rev-vdW-DF2 gives a two-dimensional crystal of epsilon-MoO3 (thickness 1 layer) a CBM depth below vacuum of 7.0 eV. When MoO3 (Pnma) is measured, the electron affinity is 6.4 eV. rev-vdW-DF2 gives a two-dimensional crystal of GeSb2Se2Te2 (R3m, No. 160) (thickness 1 layer) (remark: doubtful) a CBM depth below vacuum of 5.6 eV. WC predicts that Mg3STe2(11-20) (P-3m1, No. 164) (thickness t = 4.0 Å) has a CBM depth below vacuum of 3.5 eV. DFT (PBE) predicts that GaInS3(11-20) (R3c, No. 161) (thickness t = 9.5 Å) has a CBM depth below vacuum of 5.3 eV. DFT (PBE) predicts that a (100) film of GeO2 (about 11 Å thick) has a CBM depth below vacuum of 6.3 eV. PBE+U gives wurtzite ZnO(10-10) (P63mc, No. 186) (thickness t = 5.6 Å) a CBM depth below vacuum of 4.4 eV. Measurements on it find an electron affinity of 4.6 eV (single crystal, (10-10) face, sputtered and annealed, extrapolated to time zero after annealing, ARUPS). DFT (PBE) predicts that a (100) film of MgGeO3 (about 11 Å thick (on the ordered crystal's own axes)) has a CBM depth below vacuum of 4.6 eV. DFT (r2SCAN) predicts that ordered MgS0.6Se0.4(010) (Cm, No. 8) (thickness t = 8.2 Å) has a CBM depth below vacuum of 2.9 eV. HSE06+D3(BJ)-ATM predicts that layered perovskite TiLaLiO4(100) (thickness t = 3.8 Å) has a CBM depth below vacuum of 1.8 eV. DFT (PBE) predicts that the (0001) surface of GaAlO3 (R-3) (8.9 Å film) has a CBM depth below vacuum of 3.1 eV. DFT (r2SCAN) gives Mg3SSe2(11-20) (P3m1, No. 156) (thickness t = 4.1 Å) a CBM depth below vacuum of 3.0 eV. HSE06+D3(BJ) predicts that zinc-blende InAs(110) (F-43m, No. 216) (thickness t = 6.6 Å) has a CBM depth below vacuum of 4.2 eV. Experiment gives it an electron affinity of 4.9 eV (single crystal, (110) face, photoelectric threshold minus gap). rev-vdW-DF2 gives a two-dimensional crystal of SnGeSSe (P21/m, No. 11) (2 layers thick) (remark: doubtful: the k-points may have missed a band edge, or a crossing of bands) a CBM depth below vacuum of 4.0 eV. DFT (r2SCAN) predicts that cubic InP(110) (F-43m, No. 216) (thickness t = 8.3 Å) has a CBM depth below vacuum of 3.9 eV. In experiments on it, the electron affinity is 4.38 eV (single crystal, (110) face, photoelectric threshold minus gap). HSE06@PBE gives the (100) surface of HfZrO4 (Pmmn) (3.6 Å film) a CBM depth below vacuum of 1.8 eV. DFT (PBEsol) predicts that a two-dimensional crystal of GeHfO3 has a CBM depth below vacuum of 2.9 eV. PBE+D3(BJ) gives the (100) surface of InGa2As3 (Imm2) (8.2 Å film) a CBM depth below vacuum of 3.9 eV. DFT (r2SCAN) predicts that ilmenite NbNaO3(10-11) (thickness t = 4.5 Å) has a CBM depth below vacuum of 2.5 eV. PBE+D3 gives SiSe2(110) (I-42d, No. 122) (thickness t = 10.0 Å) a CBM depth below vacuum of 4.1 eV. PBE0@PBE predicts that a (110)-oriented slab of InSb (thickness of about 11 Å, with substitution of the outermost Sb by P) has a CBM depth below vacuum of 3.9 eV. hybrid DFT (HSE06) gives silicon substituting for bismuth (Si_Bi) in a sheet of BiTeI (biaxial strain ε∥ = +0.75%, Si doping level 14.3%) (remark: doubtful) a CBM depth below vacuum of 4.8 eV. DFT-LDA predicts that Al4GaP4As(11-20) (R3m, No. 160) (thickness t = 5.8 Å) has a CBM depth below vacuum of 5.3 eV. DFT (PBE) predicts that the (11-20) surface of Li2NbBiO6 (R-3) (10.5 Å film) has a CBM depth below vacuum of 6.3 eV. PBE+D3(BJ) gives a two-dimensional crystal of monoclinic InSe (4 layers thick) a CBM depth below vacuum of 4.2 eV. As measured, InSe (layered, R3m) has an electron affinity of 4.45 eV (few layers). WC gives marcasite-type OsP2(010) (thickness t = 11.8 Å) a CBM depth below vacuum of 4.9 eV. r2SCAN+rVV10 predicts that ordered Sc0.5In0.5N(110) (P4/mmm, No. 123) (thickness t = 9.1 Å) has a CBM depth below vacuum of 3.5 eV. HSEsol predicts that the (110) surface of zinc-blende AlP (F-43m) (5.8 Å film) has a CBM depth below vacuum of 5.0 eV. DFT-LDA gives a two-dimensional crystal of AlOCl (Pmmn, No. 59) (2 layers thick) a CBM depth below vacuum of 2.0 eV. DFT (PBEsol) predicts that MgSiP2(010) (Pna21, No. 33) (thickness t = 12.1 Å) has a CBM depth below vacuum of 4.0 eV. PBE+D3(BJ) gives a two-dimensional crystal of ordered Hf0.5Zr0.5S2 (C2/m, No. 12) (thickness 1 layer) a CBM depth below vacuum of 5.3 eV. HSEsol gives AlGaAsSb(11-20) (P3m1, No. 156) (thickness t = 8.4 Å) a CBM depth below vacuum of 3.9 eV. HSE06@PBE predicts that a sheet of PbI2 (P63mc) (2 layers) has a CBM depth below vacuum of 3.6 eV.